According to r2SCAN, PdNi2O4 [Cmmm] has a mean atomic volume of 11 Å^3/atom.
At the MACE-MPA-0 (machine-learned potential) level, MoSrF6 [I4/m] (remark: doubtful) shows a mean atomic volume of 22 Å^3/atom.
According to vdW-DF-cx, CuGeAsS [R3m] has a mean atomic volume of 21 Å^3/atom.
According to r2SCAN, Al3InAs4 [I-42m] has a mean atomic volume of 24 Å^3/atom.
According to optB86b-vdW, CaRbSbI6 [P312] has a mean atomic volume of 46 Å^3/atom.
According to BLYP, Al2Ga3InSb6 [P3m1] has a mean atomic volume of 33 Å^3/atom.
At the PBEsol level, InGa2BAs4 [Cm] shows a mean atomic volume of 21 Å^3/atom.
In the lab, Ga (Cmcm) shows a volume of 18.63 Å³/atom (220 K, diffraction). At the PBEsol level, elemental gallium-III [I4/mmm] shows a mean atomic volume of 18 Å^3/atom.
According to LDA, GaInSSe [P63mc] has a mean atomic volume of 24 Å^3/atom.
At the r2SCAN level, AgPdNi3 [C2/c] shows a mean atomic volume of 13 Å^3/atom.
According to vdW-DF-cx, Al3PtNb2 [P63/mmc] has a mean atomic volume of 16 Å^3/atom.
According to PBEsol, SnAgF3 [P1] has a mean atomic volume of 16 Å^3/atom.
In the lab, MoZn3N4 (Pmn21) shows a volume of 12.33 Å³/atom (295 K, diffraction). At the PET-OMat-S (machine-learned potential) level, MoZn3N4 [I-42m] shows a mean atomic volume of 12 Å^3/atom.
According to r²SCAN+SOC, InHgPTe [R3m] has a mean atomic volume of 30 Å^3/atom.
At the vdW-DF3-opt1 level, GaCa3O [Pm-3m] shows a mean atomic volume of 21 Å^3/atom.
At the r2SCAN level, NiInBi [P63mc] shows a mean atomic volume of 22 Å^3/atom.
According to r2SCAN, BiLuO3 [R3c] has a mean atomic volume of 15 Å^3/atom.
According to HSE06, Ag3Zn3Pt2La4 [Fmm2] has a mean atomic volume of 24 Å^3/atom.
According to LDA, half-Heusler CdLiSb has a mean atomic volume of 23 Å^3/atom.
In the lab, WN2 (R-3m) shows a volume of 13.18 Å³/atom (diffraction). At the LDA level, tungsten dinitride [Fd-3m] shows a mean atomic volume of 25 Å^3/atom.
At the HSE06 level, CdMg3Se4 [Pmm2] shows a mean atomic volume of 27 Å^3/atom.
Measurements on unstrained RhNb3 (Pm-3n) find a volume of 16.73 Å³/atom (diffraction). At the MACE-MPA-0 (machine-learned potential) level, Cr3Si-type RhNb3 (+2% (111) biaxial strain) shows a mean atomic volume of 18 Å^3/atom.
According to HSEsol, Ir6TiHfSc4 [C2/m] has a mean atomic volume of 16 Å^3/atom.
At the PBEsol level, Ca4SeS2Te [Pmmm] shows a mean atomic volume of 25 Å^3/atom.